Compound & Space group & Theory & Remark & Result & lab value \\
\hline
TiWNi$_{6}$ & P-6m2 & r2SCAN meta-GGA & - & elastic constant (C11) 425 GPa; elastic constant (C12) 171 GPa; elastic constant (C13) 138 GPa; elastic constant (C33) 436 GPa; elastic constant (C44) 76.5 GPa & - \\
pyroxene NaMnGe$_{2}$O$_{6}$ & - & HSE06 hybrid DFT & - & theoretical least direct gap 2.74 eV & - \\
HfTiZn2In & Amm2 & r2SCAN meta-GGA & - & plasma frequency 3.32 eV; rms Fermi velocity 3.98 ×10⁵ m/s; resistivity times mean free path 18.3 ×10⁻¹⁶ Ω m²; lowest plasma frequency 2.89 eV; highest plasma frequency 3.89 eV; resistivity times mean free path along best axis 13.8 ×10⁻¹⁶ Ω m² & - \\
Lu2MoO6 & C2/c & r2SCAN meta-GGA & - & hole mass (along c) 0.86 m_e & - \\
V$_{3}$WAl$_{2}$C$_{2}$ & P3m1 & r2SCAN meta-GGA & - & nearest neighbours (V–C) 2.01 Å; nearest neighbours (W–C) 2.11 Å; nearest neighbours (V–Al) 2.72 Å & - \\
Ba2ThPuS6 & P21/c & r²SCAN+rVV10 & - & hole mass (along b) 2.0 m_e; hole mass (at 8° from a) 3.5 m_e; hole mass (at 8° from the normal to the ab plane) 4.5 m_e & - \\
Sc$_{4}$SbSe$_{2}$ & Cmcm & r2SCAN meta-GGA & - & interband ε2 (3 eV) 8.4; interband ε2 (5 eV) 8.0 & - \\
Rh2USi2 & I4/mmm, no. 139 & r2SCAN meta-GGA & - & volume 16.4 Å³ per atom & volume = 16.10 Å³/atom (diffraction) \\
LaPt$_{10}$Bi & Pmmm & r2SCAN meta-GGA & - & states at the Fermi level 0.66 per eV per atom & - \\
Ba$_{5}$Ho$_{8}$Mn$_{4}$O$_{21}$ & I4/m & HSE06 hybrid DFT & 4f moments left out & sizes of the largest moments within atomic spheres (Mn) 3.97 μB & - \\
K$_{4}$Na$_{2}$Pd(HIO$_{6}$)$_{2}$·8H$_{2}$O & P-1 & r2SCAN meta-GGA & - & elastic constant (C45) -1.0 GPa; elastic constant (C46) 2.6 GPa; elastic constant (C56) 0.7 GPa & - \\
Sc$_{2}$PdPtGa$_{4}$ & Amm2 & r2SCAN meta-GGA & - & states at Fermi level with spin-orbit coupling 0.37 per eV per atom & - \\
K$_{2}$Ce$_{2}$SnSe$_{6}$ & C2/m & r²SCAN+rVV10 & - & nearest neighbours (Ce–Se) 2.86 Å; nearest neighbours (Sn–Se) 2.97 Å; nearest neighbours (K–Se) 3.30 Å & - \\
LaNiCuGaSn & P4/nmm & r2SCAN meta-GGA & - & field gradient Vzz (La) 3.02 ×10²¹ V/m²; field gradient's asymmetry (La) 0.00; quadrupole coupling size (La) 15.0 MHz; highest NQR line (La) 3.22 MHz; field gradient Vzz (Ni) -1.40 ×10²¹ V/m²; field gradient's asymmetry (Ni) 0.00 & - \\
C$_{13}$H$_{13}$NO$_{3}$S & P2$_{1}$ & r²SCAN+rVV10 & - & mean Bader basin volume (C) 10.9 Å³; mean Bader basin volume (H) 6.3 Å³; mean Bader basin volume (O) 16.5 Å³; mean Bader basin volume (N) 13.7 Å³; mean Bader basin volume (S) 5.5 Å³ & - \\
TiCu6Zn6 & Immm & r2SCAN meta-GGA & - & formation energy -0.09 eV per atom & - \\
NbNiP$_{8}$ & P-31c & r2SCAN meta-GGA & - & magnetisation 0.048 T; spin polarisation at Fermi level -16 % & - \\
MgZnTe$_{2}$ & Pna2$_{1}$ & r²SCAN+rVV10 & - & mean Bader basin volume (Mg) 7.6 Å³; mean Bader basin volume (Zn) 16.9 Å³; mean Bader basin volume (Te) 49.2 Å³ & - \\
TaNi12Ga3 & P4/mmm & r2SCAN meta-GGA & - & mean Bader charge (Ta) 1.36 e; mean Bader charge (Ni) -0.23 e; mean Bader charge (Ga) 0.45 e & - \\
AuIrF$_{6}$ & P-1 & r²SCAN+rVV10 & - & mean Bader charge (Au) 1.20 e; mean Bader charge (Ir) 2.23 e; mean Bader charge (F) -0.57 e & - \\
Mg$_{2}$Bi & P4/nmm & r²SCAN+rVV10 & - & reflectance (450 nm) 54 %; reflectance (550 nm) 55 %; reflectance (633 nm) 47 %; reflectance (650 nm) 46 % & - \\
Li$_{2}$CuAsO$_{4}$ & Pmn2$_{1}$ & r2SCAN meta-GGA & - & electron density of states mass 0.54 m_e; effective density of conduction states at 300 K 9.9e+18 per cm³; distance to the next conduction band 2.29 eV; hole mass 8.0 m_e; hole density of states mass 21 m_e; effective density of valence states at 300 K 2.4e+21 per cm³ & - \\
TlAlS$_{2}$ & C2/c & r²SCAN+rVV10 & - & elastic constant (C44) 5.6 GPa; elastic constant (C55) 5.6 GPa; elastic constant (C66) 34.8 GPa; elastic constant (C15) -0.1 GPa; elastic constant (C25) -0.1 GPa; elastic constant (C35) -0.6 GPa & - \\
Eu$_{2}$TlIn$_{3}$ & P3m1 & r2SCAN meta-GGA & - & electrons per atom (filled shells, Tl 6p) 2.0; band centre from the Fermi level (filled shells, Tl 6p) -2.46 eV; electrons per atom (filled shells, In 5s) 1.0; band centre from the Fermi level (filled shells, In 5s) -5.95 eV; electrons per atom (filled shells, In 5p) 2.0; band centre from the Fermi level (filled shells, In 5p) -2.53 eV & - \\